HfPtSi (Pnma), (010) surface, 3.9 Å film / GGA-PBEsol / E_surf 2.30 J m⁻²
trigonal ordered GaP₀.₅Sb₀.₅ (P3m1, no. 156), (112̄0)-oriented surface, film thickness 8.3 Å / GGA-PBEsol / E_vac − E_CBM 3.80 eV
trigonal AlYO₃ (P3m1, no. 156), (112̄0)-oriented surface, film thickness 8.3 Å / GGA-PBE (remark: doubtful: it includes the strain energy of another functional's geometry) / E_surf 0.62 J m⁻²
monoclinic ZrSnS₄ (P2/m, no. 10), two-dimensional crystal, 1L nanosheet / DFT-LDA / ionization potential (IP) 6.68 eV
zircon-type yttrium(III) phosphate / TPSS / calculated band gap 6.39 eV [measured: optical gap = 8.55 eV (powder, 7 K, exciton peak in VUV luminescence excitation spectrum)]
orthorhombic Ta₂Mo (Fmmm, no. 69), (001)-oriented surface, film thickness 6.8 Å / GGA-PBE / E_surf 2.58 J m⁻²
3R-tantalum disulphide / PBE+D3(BJ) / lattice parameter along the a axis 3.300 Å / c-axis lattice parameter 17.84 Å / mass density 7.253 g/cc / average nearest-neighbor distance 2.468 Å / avg. interlayer spacing 5.948 Å [measured: a = 3.32, c = 17.94 Å (3-layer polytype, powder X-ray diffraction); TaS2 (hexagonal, P63/mmc): density = 6.86 g/cm³]
tetragonal ordered Sc₀.₇₅In₀.₂₅N (P4/mmm, no. 123), neutral Sc monovacancy (VSc) (site 2 of 2), 32-atom supercell / GGA-PBEsol / mean outward NN displacement Δr around the defect 0.132 Å / largest atomic shift in the host crystal 0.151 Å
tetragonal Ge₂CO₂ (I4̄m2, no. 119) / PBEsol+D3(BJ) / harmonic mean of the directional hole effective masses 0.615 m_e
tetragonal SnPbS₂ (P4/mmm, no. 123), substitutional Ga impurity at the Pb site (GaPb), sublattice concentration 1/8 / PET-MAD-S 1.6 (machine-learned potential) / ΔE_sub 0.87 eV
Sr5Ca3 (I4/mmm) / SevenNet-l3i5 (machine-learned potential) / ΔHf 0.01 eV atom⁻¹
trigonal Ga₄B₂P₅Sb (P3m1, no. 156) / rev-vdW-DF2 / density of states within about 0.4 eV of the Fermi energy 0.115 states/eV per atom
hexagonal CdZn₂O₃ (P6₃mc, no. 186), neutral O monovacancy (VO) (next to 3 Cd and 1 Zn), 48-atom supercell / r2SCAN meta-GGA / mean outward NN displacement Δr around the defect -0.191 Å / largest atomic shift in the host crystal 0.286 Å
orthorhombic ZrPtSiGe (Pmm2, no. 25) / MACE-MPA-0 (machine-learned potential) / volume per atom 17.2 Å³/atom
trigonal SnGe₇Si₄ (P3m1, no. 156) / DFT-LDA / C33 167.4 GPa / C44 38.45 GPa / ν_VRH 0.239 / empirically predicted hardness HV 6.980 GPa
1T-TiS2 (P-3m1), neutral S interstitial, under +1.5% of biaxial strain in the (0001) plane, 27-atom cell / PBE+D3(BJ) / largest atomic shift in the host crystal 1.023 Å
orthorhombic Mg₇SiN₆ (Ibam, no. 72) / GGA-PBE / volume per atom 11.6 Å³/atom
ferruccite (NaBF4) (Cmcm), (001) surface, 3.4 Å film / GGA-PBE / ionization potential (IP) 9.08 eV
ZrTiS2Se2 (P-3m1), neutral S-on-Se antisite, 24-atom cell, from the pure elements / PBE+D3(BJ) / formation enthalpy -0.39 eV
C49 titanium disilicide (Cmcm, no. 63), (001)-oriented surface, film thickness 5.3 Å / revPBE (remark: doubtful: it includes the strain energy of another functional's geometry) / E_surf 1.58 J m⁻²
ilmenite-type manganese metagermanate (R3̄, no. 148), substitutional Sb impurity at the Ge site (SbGe), sublattice concentration 1/8 / mBJ / total spin moment ms of the cell 1 μB / max. atomic spin moment ms 4.595 μB
orthorhombic Sn₃ZnO₄ (Pmm2, no. 25), neutral Sn monovacancy (VSn) (site 1 of 2), vs. pure elements, 32 atoms/cell / MACE-MPA-0 (machine-learned potential) (remark: doubtful: it includes the strain energy of another functional's geometry) / formation enthalpy 1.16 eV
hexagonal Ni₃Sn, (0001)-oriented surface, film thickness 6.3 Å / RPBE (remark: doubtful: it includes the strain energy of another functional's geometry) / E_surf 1.09 J m⁻²
Ta2TiC3 (Immm), (010) surface, 8.9 Å film / GGA-PBE / E_surf 1.54 J m⁻²
Sr2ZrTiO6 (I4/m), (100) surface, 8.5 Å film / GGA-PBE / E_vac − E_CBM 3.08 eV
In3Ga2P4As (R3m), (11-20) surface, 6.2 Å film / GGA-PBEsol / E_vac − E_CBM 4.57 eV
perovskite MgGeO3 (Pnma), (100) surface, 10.3 Å film / GGA-PBEsol / ionization potential (IP) 6.39 eV
monoclinic ordered Hf₀.₅Ti₀.₅O₂ (P2/c, no. 13) / optB88-vdW / volume per atom 12.9 Å³/atom
Y2Sc3InN6 (Cm), neutral In interstitial, 24-atom cell / GGA-PBEsol / largest atomic shift in the host crystal 2.640 Å
InTe (indium(II) telluride), two-dimensional crystal / GGA-PBE / ionization potential (IP) 5.40 eV
monoclinic Fe₂Co₅ (C2/m, no. 12), (100)-oriented surface, film thickness 11.8 Å / r2SCAN meta-GGA / magnetic moment per atom 2.15 μB per atom
Al4PAs2Sb (R3m) / MACE-MPA-0 (machine-learned potential) / G_VRH 32.68 GPa / E_VRH 85.68 GPa / C11 125.5 GPa / C12 53.19 GPa / C13 46.72 GPa / C33 135.4 GPa